First-principles data

Formula & Symmetry & experiment & Theory & Remark & Bulk over shear modulus & Longitudinal sound speed [km/s] & Transverse sound speed [km/s] & Mean sound speed [km/s] & Debye temperature [K] & Minimum lattice thermal conductivity [W/(m K)] \\
\hline
Li₃AlN₂ & Ia-3, No. 206 & - & r2SCAN meta-GGA & - & 1.02 & 10.4 & 6.76 & 7.41 & 1071 & 3.1 \\
Sr₂GaBiSb & Pmmn, No. 59 & - & r2SCAN+rVV10 & metallic, and in good metals electrons carry most of the heat & 1.97 & 3.10 & 1.71 & 1.90 & 176 & 0.35 \\
Ti₂NbO₆ & P-31m, No. 162 & - & r2SCAN+U & - & 1.83 & 9.21 & 5.18 & 5.76 & 779 & 2.2 \\
LiTlTiF6 & P312 & - & r2SCAN meta-GGA & - & 2.49 & 3.32 & 1.70 & 1.90 & 226 & 0.59 \\
C₇H₄N₂F₂ & P-1, No. 2 & - & r2SCAN+rVV10 & - & 2.67 & 3.57 & 1.78 & 2.00 & 273 & 0.83 \\
Mg₂Cr₃VS₈ & R-3m, No. 166 & - & r2SCAN meta-GGA & - & 3.24 & 6.21 & 2.91 & 3.27 & 365 & 0.94 \\
La₄Mn₅Si₄O₂₂ & C2/m, No. 12 & - & r2SCAN+U & - & 2.44 & 6.54 & 3.37 & 3.77 & 491 & 1.4 \\
Sr₂BiSbO₆ & P2₁/c, No. 14 & - & r2SCAN meta-GGA & - & 2.21 & 5.64 & 2.99 & 3.35 & 407 & 1.1 \\
LaRhPdP₂ & P4/nmm, No. 129 & - & r2SCAN meta-GGA & metallic, and in good metals electrons carry most of the heat & 2.36 & 5.36 & 2.79 & 3.12 & 358 & 0.90 \\
La₆ScMg₅ & Cmmm, No. 65 & - & r2SCAN meta-GGA & metallic, and in good metals electrons carry most of the heat & 1.72 & 3.72 & 2.13 & 2.37 & 223 & 0.45 \\
CaAgAs & Pnma, No. 62 & CaAgAs (P-62m): Debye temperature 278 K (single crystal, calorimetric, low-temperature Cp/T fit with T^3 and T^5 terms) & r2SCAN meta-GGA & - & 1.70 & 4.53 & 2.60 & 2.89 & 309 & 0.70 \\
Sr₂MgAu₂ & C2/m, No. 12 & - & r2SCAN meta-GGA & metallic, and in good metals electrons carry most of the heat & 2.55 & 2.78 & 1.41 & 1.58 & 155 & 0.34 \\